Computed values

Q: What does DFT (PBEsol) give for SnCuSm (space group P6₃mc)?
A: The atomic volume is 22.4 Å³ per atom.

Q: What does DFT (PBEsol) give for InZnScO₄ (space group R3m) (+2% (0001) biaxial strain)?
A: The atomic volume is 12.9 Å³ per atom.

Q: What does MACE-MPA-0 (machine-learned potential) give for WGeSi (space group Cm) (+1% [010] uniaxial strain)?
A: The atomic volume is 14.5 Å³ per atom.

Q: What does PET-OMat-S (machine-learned potential) give for NiCoRuAl3 (space group P4mm)?
A: The atomic volume is 12.5 Å³ per atom.

Q: What does DFT (PBE) give for ZrHf (space group Cmmm) (under 3 GPa)?
A: The atomic volume is 22.0 Å³ per atom.

In the lab, PbSe (Fm-3m) shows a volume of 28.45 Å³/atom (120 K, diffraction).
Q: What does rev-vdW-DF2 give for PbSe (space group Pm-3m)?
A: The atomic volume is 26.4 Å³ per atom.

Task: estimate the PET-MAD-S 1.6 (machine-learned potential) result for TiZrN₂ (space group Cmmm).
Answer: atomic volume 10.9 Å³ per atom

Q: What does PET-OMAD-S (machine-learned potential) give for MoW₂GeSi₅ (space group Cm) (-0.75% (001) biaxial strain)?
A: The atomic volume is 13.4 Å³ per atom.

Q: What does DFT (PBEsol) give for Mo₂WSi₆ (space group C222)?
A: The atomic volume is 13.3 Å³ per atom.

As measured, GdBi2O4Br (P4/mmm) has a volume of 17.40 Å³/atom (diffraction).
Q: What does DFT (PBE) give for GdBi2O4Br (space group P4/mmm)?
A: The atomic volume is 18.2 Å³ per atom.

When AlNaSi (P4/nmm) is measured, the volume is 21.03 Å³/atom (diffraction).
Q: What does DFT (PBEsol) give for AlNaSi (space group P4/nmm)?
A: The atomic volume is 20.5 Å³ per atom.

Q: What does CHGNet 0.3.0 (machine-learned potential) give for AlV₄C₃ MAX phase?
A: The atomic volume is 10.6 Å³ per atom.

As measured, ZnS (F-43m) has a volume of 19.78 Å³/atom (diffraction).
Q: What does PET-MAD-S 1.6 (machine-learned potential) give for cubic ZnS?
A: The atomic volume is 19.6 Å³ per atom.

Q: What does MACE-MPA-0 (machine-learned potential) give for Ag4In7Sn (space group P-43m)?
A: The atomic volume is 25.4 Å³ per atom.

Q: What does DFT (PBEsol) give for PbLi₂ (space group Fm3̄m)?
A: The atomic volume is 23.6 Å³ per atom.

Q: What does DFT-LDA give for PHF₂ (space group P2₁2₁2₁) (under 3 GPa)?
A: The atomic volume is 9.8 Å³ per atom.